{"compound": "MgCdZn2O4", "space_group": "Pm", "method": "MACE-MPA-0 (machine-learned potential)", "cell volume per atom [Å^3/atom]": 13.4}
{"compound": "Cu5Pd", "space_group": "C2/m", "system": "biaxial ε_∥ = +0.8%, (010) plane", "method": "PBE", "density of states within about 0.2 eV of the Fermi energy [states/eV per atom]": 0.315, "E_strained − E_unstrained [meV per atom]": 1.067, "average of the two in-plane principal stresses (tension taken as positive) [GPa]": 1.762}
{"compound": "BaO4Se", "space_group": "F-43m", "measured": "BaO4Se (Pnma): formation enthalpy -1.9761 eV/atom (single crystal, 298 K, solution calorimetry)", "method": "PBE", "ΔE_f [eV per atom]": -1.50}
{"compound": "AlGaNP", "space_group": "Pmm2", "system": "biaxial ε_∥ = -2%, (001) plane", "method": "PBEsol", "unit-cell edge length a [Å]": 3.418, "b lattice parameter [Å]": 3.460, "unit-cell edge length c [Å]": 5.006, "density ρ [g/cm³]": 3.974, "average distance from each atom to its closest neighbor [Å]": 2.049, "shortest Ga–neighbor distance in the first coordination shell [Å]": 2.042}
{"compound": "AlGaIn2N4", "space_group": "P3m1", "system": "biaxial ε_∥ = +1%, (0001) plane", "method": "GW (G0W0@PBEsol)", "calculated minimum direct band gap [eV]": 1.151}
{"compound": "WCo2Cu", "space_group": "P3m1", "method": "MACE-MPA-0 (machine-learned potential)", "G_Hill [GPa]": 62.34, "E_Hill [GPa]": 167.9, "c11 [GPa]": 310.4, "c12 [GPa]": 208.6, "c13 [GPa]": 93.51, "c33 [GPa]": 270.0}
{"compound": "C3Ge3Pb2Si4", "space_group": "P3m1", "system": "external pressure of 1 GPa", "method": "rev-vdW-DF2", "volumetric strain [%]": -1.392}
{"compound": "Ba3Si2", "space_group": "P43212", "method": "SevenNet-l3i5 (machine-learned potential)", "G_Hill [GPa]": 8.53, "E_Hill [GPa]": 23.04, "c11 [GPa]": 37.92, "c12 [GPa]": 16.09, "c13 [GPa]": 21.05, "c33 [GPa]": 39.63}
{"compound": "Br2MoP2W", "space_group": "P-6m2", "method": "PBE+D3(BJ)", "cell volume per atom [Å^3/atom]": 18.0}
{"compound": "AlPb6SnZr10", "space_group": "P-31m", "system": "ε_[11-20] = +2.25%, uniaxial", "method": "PBEsol", "calculated energy band gap [eV]": 0.00}
{"compound": "B4CoMn", "space_group": "Pmm2", "method": "revPBE", "calculated energy band gap [eV]": 0.00}
{"compound": "AlGa2P3", "space_group": "P3m1", "system": "biaxial ε_∥ = -1%, (0001) plane", "method": "PBEsol", "lowest ω_opt(Γ) (< 0 if imaginary) [1/cm]": 72.53}
{"compound": "ScAlN2", "space_group": "P3m1", "method": "GW (G0W0@LDA)", "calculated energy band gap [eV]": 4.11}
{"compound": "Ge4PbSi2Sn", "space_group": "I-4", "system": "biaxial ε_∥ = -1%, (001) plane", "method": "PBE", "E_strained − E_unstrained [meV per atom]": 1.603, "average of the two in-plane principal stresses (tension taken as positive) [GPa]": -0.979}
{"compound": "Y2ScGaAlN5", "space_group": "Cm", "system": "+0.75% uniaxial strain along [100]", "method": "PBEsol", "maximum distance from Ga to its first-shell neighbors [Å]": 2.213, "⟨ε_⊥⟩ [%]": -0.180}
{"compound": "BiO6Sr2Ti", "space_group": "Fm-3m", "method": "AM05", "density of states within about 0.2 eV of the Fermi energy [states/eV per atom]": 0.199}
{"compound": "C3Ge2HfSi4", "space_group": "I-4m2", "system": "-3% [001] uniaxial strain, lateral dimensions fixed", "method": "PBEsol", "calculated energy band gap [eV]": 0.00}
{"compound": "Al2AsGa2N3", "space_group": "R3m", "method": "SCAN", "density of states within about 0.2 eV of the Fermi energy [states/eV per atom]": 0.149}
{"compound": "C2K2Pd", "space_group": "P-3m1", "method": "PBE", "cell volume per atom [Å^3/atom]": 24.4}
{"compound": "Pb3Si5", "space_group": "Cm", "method": "PBEsol", "density ρ [g/cm³]": 6.444, "average distance from each atom to its closest neighbor [Å]": 2.521, "unit-cell edge length a [Å]": 16.06, "b lattice parameter [Å]": 3.815, "unit-cell edge length c [Å]": 6.426, "conventional unit-cell parameter β [deg]": 93.98}
{"compound": "AgCuS", "space_group": "Cmcm", "measured": "AgCuS (room-temperature orthorhombic (beta), Cmc21): band gap 0.9 eV (optical diffuse reflectance)", "method": "WC", "calculated minimum direct band gap [eV]": 0.238}
{"compound": "HfTiC", "space_group": "R3m", "method": "vdW-DF", "density of states within about 0.2 eV of the Fermi energy [states/eV per atom]": 0.626, "mean Fermi speed [10⁵ m/s]": 3.085}
{"compound": "Ru3Ta", "space_group": "Pm-3m", "method": "SevenNet-0 (machine-learned potential)", "lowest ω_opt(Γ) (< 0 if imaginary) [1/cm]": 70.02}
{"compound": "ordered Cd0.5Zn0.5Se", "space_group": "R3m", "measured": "Cd0.5Zn0.5Se (alloy, F-43m): band gap 2.1 eV (experimental value quoted from Adachi's 2009 compilation)", "method": "PBE+D4", "calculated minimum direct band gap [eV]": 0.663}
{"compound": "AlAsInP", "space_group": "P3m1", "system": "biaxial ε_∥ = +1%, (0001) plane", "method": "GFN1-xTB (tight binding)", "lowest ω_opt(Γ) (< 0 if imaginary) [1/cm]": 21.81}
{"compound": "ordered Mg0.5Cd0.5S", "space_group": "P3m1", "method": "PBE", "unit-cell edge length a [Å]": 4.118, "unit-cell edge length c [Å]": 6.663, "density ρ [g/cm³]": 3.409, "average distance from each atom to its closest neighbor [Å]": 2.493, "shortest S–neighbor distance in the first coordination shell [Å]": 2.471, "maximum distance from S to its first-shell neighbors [Å]": 2.561}
{"compound": "ordered Sc0.8Al0.2N", "space_group": "I4/mmm", "method": "revPBE", "ΔE_f [eV per atom]": -1.77}
{"compound": "AgCuCl2", "space_group": "P3m1", "system": "+2.4% biaxial strain in the (0001) plane, other dimensions held", "method": "PBE0", "calculated minimum direct band gap [eV]": 2.770}
{"compound": "Be3La2P4", "space_group": "P-6m2", "method": "r2SCAN+D3(BJ)", "cell volume per atom [Å^3/atom]": 22.0}
{"compound": "fluorite-type CoSi2", "space_group": "Fm-3m", "system": "-0.75% biaxial strain in the (110) plane", "measured": "unstrained CoSi2 (Fm-3m): volume 12.87 Å³/atom (diffraction)", "method": "PET-MAD-S 1.6 (machine-learned potential)", "cell volume per atom [Å^3/atom]": 12.4}
{"compound": "MgO6Zn5", "space_group": "P3m1", "system": "biaxial ε_∥ = -3%, (10-10) plane", "method": "PET-OMAD-S (machine-learned potential)", "cell volume per atom [Å^3/atom]": 11.5}
{"compound": "F4FeLi", "space_group": "I41/amd", "system": "external pressure of 5 GPa", "method": "mBJ", "remark": "not the ground state; doubtful", "direction-averaged hole mass m_h (harmonic mean) [m₀]": 2.579}